When Ba3Cu2ScInO5Te2 (space group Cmce) is calculated with HSE06 hybrid DFT, the theoretical band gap is 1.60 eV. We ran HSE06 hybrid DFT on Hf3Pt3Sb4 (space group I-43d) and found that its theoretical band gap is 1.16 eV. Experimentally, MnSe (F-43m) has a band gap of 3.4 eV (film). When beta-manganese monoselenide is calculated with HSE06 hybrid DFT, the theoretical band gap is 3.22 eV. We ran HSE06 hybrid DFT on orthorhombic MgScReN4 (space group No. 63) and found that its theoretical band gap is 2.28 eV. We ran HSE06 hybrid DFT on orthorhombic Ba2InAsTe2 (space group No. 62) and found that its theoretical band gap is 1.17 eV. We ran r2SCAN meta-GGA on Th6RuSb2 (space group P-62m) and found that its theoretical band gap is 0.00 eV. When rhombohedral SrNbF6 (space group No. 166) is calculated with r2SCAN meta-GGA, the theoretical band gap is 0.73 eV. When hexagonal BaSr4O5 (space group No. 194) is calculated with HSE06 hybrid DFT, the theoretical band gap is 4.52 eV.